DFT results

| Compound | Symmetry | System | Functional | Remark | Result | observed |
|---|---|---|---|---|---|---|
| RuCu8 | I4/mmm | on the lattice of RuNi8 | DFT (PBEsol) | without LO-TO splitting | top zone-centre optical mode 283 1/cm | - |
| ilmenite-type ZnSiO3 | - | -2.25% uniaxial strain along [1-100] | DFT (r2SCAN) | - | strain energy per atom 5.179 meV per atom; uniaxial stress (+ tensile, − compressive) -8.119 GPa | - |
| Ti2CO | I41/amd | - | HISS | - | near-Fermi-level density of states (DOS, window half-width ≈ 0.2 eV) 0.251 states/eV per atom | - |
| Mn4Fe2AlPb | I4/mmm | - | SevenNet-0 (machine-learned potential) | - | bulk modulus K 143 GPa | - |
| BaAlGeF | P4/nmm | - | HSE03 | without LO-TO splitting | top zone-centre optical mode 329 1/cm | - |
| Ba2LaTaO6 | R-3 | +1.2% biaxial strain in the (10-10) plane | MACE-MPA-0 (machine-learned potential) | - | V/N 16.8 Å3/atom | - |
| YWB4 | P6/mmm | - | DFT (PBEsol) | - | near-Fermi-level density of states (DOS, window half-width ≈ 0.2 eV) 0.268 states/eV per atom; modulus of rigidity (Hill average) 206.0 GPa; Young's modulus (Voigt–Reuss–Hill average) 483.5 GPa; single-crystal elastic constant C11 529.7 GPa; single-crystal elastic constant C12 80.39 GPa; single-crystal elastic constant C13 145.5 GPa | - |
| CuGaAl | I4mm | - | MACE-MPA-0 (machine-learned potential) | - | lowest zone-centre optic mode frequency (negative when imaginary) 77.93 1/cm | - |
| TaNbCuAl3 | R3m | - | PET-OMAD-S (machine-learned potential) | - | V/N 14.8 Å3/atom | - |
| YCuO3 | R-3c | - | DFT (LDA) | - | formation energy -2.31 eV per atom | - |
| Zr5VN6 | P-3m1 | - | PET-OMAD-S (machine-learned potential) | not the ground state | V/N 11.2 Å3/atom | - |
| Cs3F2Br | P-3m1 | -4.5% biaxial strain in the (10-10) plane, other dimensions held | DFT (PBEsol) | - | strain energy per atom 20.97 meV per atom; direction-averaged in-plane stress σ_ip (positive for tension) -2.657 GPa | - |
| MoIr | P4/mmm | - | hybrid DFT (HSE06) | - | near-Fermi-level density of states (DOS, window half-width ≈ 0.2 eV) 0.359 states/eV per atom; Fermi velocity averaged over the Fermi surface 9.725 10⁵ m/s | - |
| grossite (CaAl4O7) | - | - | DFT (r2SCAN) | - | maximum zone-centre vibrational frequency of the computational cell 945.2 1/cm | - |
| NiPd5 | P-62m | - | WC | - | total magnetic moment per atom 0.42 μB per atom | - |
| ordered GeS0.5Se1.5 | P-3m1 | - | hybrid DFT (HSE06) | - | calculated band-gap energy 0.43 eV | - |
| ordered Cd0.75Mg0.25S0.75Te0.25 | R3m | - | GW (G0W0 from r2SCAN) | - | calculated minimum direct energy gap 2.256 eV | - |
| Pb4GeS3Se2 | I4mm | on the lattice of Pb4SnS3Se2 | DFT (r2SCAN) | - | lowest zone-centre optic mode frequency (negative when imaginary) -115.7 1/cm | - |
| TiV2C2 | R-3m | - | TPSS | - | V/N 10.6 Å3/atom | - |
| MoPt2 | Immm | -0.5% uniaxial strain along [100] | DFT (LDA) | - | near-Fermi-level density of states (DOS, window half-width ≈ 0.2 eV) 0.634 states/eV per atom; Fermi velocity averaged over the Fermi surface 5.174 10⁵ m/s | - |
| SrMgCu2Cd2 | P-3m1 | - | HSE12s | - | calculated band-gap energy 0.00 eV | - |
| ordered K0.5Na0.5CuTe | P-3m1 | - | DFT (r2SCAN) | - | V/N 26.1 Å3/atom | - |
| Li5Cu | P4/mmm | - | DFT (PBEsol) | - | lowest zone-centre optic mode frequency (negative when imaginary) 70.58 1/cm | - |
| ordered ScRhTe0.75S0.25 | P-43m | - | HSE12 | doubtful: it includes the strain energy of another functional's geometry | excess enthalpy over a mechanical mixture of F-43m ScRhTe and F-43m ScRhS 35.79 meV per atom | - |
| rock-salt SrO | - | +1.5% uniaxial strain along [001] | hybrid DFT (HSE06) | - | calculated minimum direct energy gap 4.829 eV | unstrained SrO (NaCl structure, Fm-3m): smallest direct gap 5.79 eV (2 K, at X) |
| VMnSe2 | P-4m2 | - | HSE06+D3(BJ) | - | largest on-site spin moment 3.934 Bohr magnetons | - |
| Cu2Te2S | C2/m | +3% biaxial strain in the (001) plane, other dimensions held | DFT (PBEsol) | without LO-TO splitting | top zone-centre optical mode 264 1/cm | - |
| LiCuGa2Se2S2 | C2 | - | hybrid DFT (HSE06) | - | calculated minimum direct energy gap 2.545 eV | - |
| ordered Cd0.75Zn0.25Se0.25Te0.75 | R3m | - | LDA (VWN) | - | calculated band-gap energy 0.16 eV | - |
| YAg5As | P4/mmm | - | hybrid DFT (HSE06) | doubtful: it includes the strain energy of another functional's geometry | formation energy 0.01 eV per atom | - |
| ScInSb2Se2Te4 | Pm | - | rVV10 | - | V/N 30.8 Å3/atom | - |
| MgZn2O3 | P3m1 | +1.5% biaxial strain in the (0001) plane | DFT (LDA) | - | calculated band-gap energy 1.21 eV | MgZn2O3 (alloy, P63mc): band gap 3.99 eV (film, optical transmission) |